First-principles data

Crystal & Symmetry & System & Functional & Remark & Result & experimental value \\
\hline
(0 1 0)-oriented CaHgF$_4$ surface & No. 65 & 11.1 Å thick film & rSCAN & - & CBM depth below vacuum 5.13 eV & - \\
InAlNSb & No. 160 & neutral N vacancy, 28-atom host supercell & DFT-LDA & doubtful & DOS near E$_F$ (about ±0.4 eV) 0.218 states/eV per atom & - \\
(1 1 0)-oriented tantalum tetratelluride surface & No. 124 & 18.4 Å thick film & PET-OMat-S (machine-learned potential) & - & specific surface energy 0.14 J m-2 & - \\
(1 1 0)-oriented Hf$_2$Au surface & No. 139 & 9.1 Å thick film & GGA-PBEsol & - & specific surface energy 2.12 J m-2 & - \\
Ti$_2$HfCN$_2$ & No. 164 & Mo-on-Ti substitution, 1-in-8 replacement & DFT-LDA & - & lattice parameter a 3.075 angstrom; lattice constant c 7.394 angstrom; doped-site bond distance d$_{avg}$, averaged over the 6 nearest neighbours 2.182 angstrom; relative change in volume per atom 0.290 % & - \\
(10$\bar{1}$0)-oriented epsilon-tantalum mononitride surface & No. 189 & 10.6 Å thick film & GGA-PBE & - & average distance from each atom to its closest neighbor 2.029 angstrom; distance between the top and bottom atomic planes of the slab 9.027 angstrom; shortest interatomic distance 1.925 angstrom & - \\
KSrCO3F & P-6m2 & P substituting for O, 1 in 18 & r²SCAN+rVV10 & - & net magnetic moment of the simulation cell (spin only) 1 Bohr magnetons; max. atomic spin moment m$_s$ 0.178 Bohr magnetons & - \\
cesium iodide & - & (001) surface slab, thickness ~12 Å, Rb replacing the outermost Cs atoms & r2SCAN meta-GGA & - & E$_{vac}$ − E$_{VBM}$ 5.83 eV & - \\
silicon dioxide & No. 82 & - & MACE-MPA-0 (machine-learned potential) & doubtful & average volume per atom 16.6 Å³/atom & SiO2 (P3221): volume = 12.58 Å³/atom (298 K, diffraction) \\
rutile VO2 & P42/mnm & - & PBEsol+U & - & magnetic moment per atom 0.33 μB/atom & - \\
Janus SnSSe & - & atomically thin sheet, 4 layers thick & PBE+D3(BJ) & doubtful & E$_{vac}$ − E$_{VBM}$ 6.35 eV & - \\
Ti$_8$C$_5$ & No. 166 & - & GGA-PBEsol & - & lattice parameter a 6.076 angstrom; lattice constant c 14.73 angstrom & a = 6.115, c = 14.9 Å (trigonal ordered) \\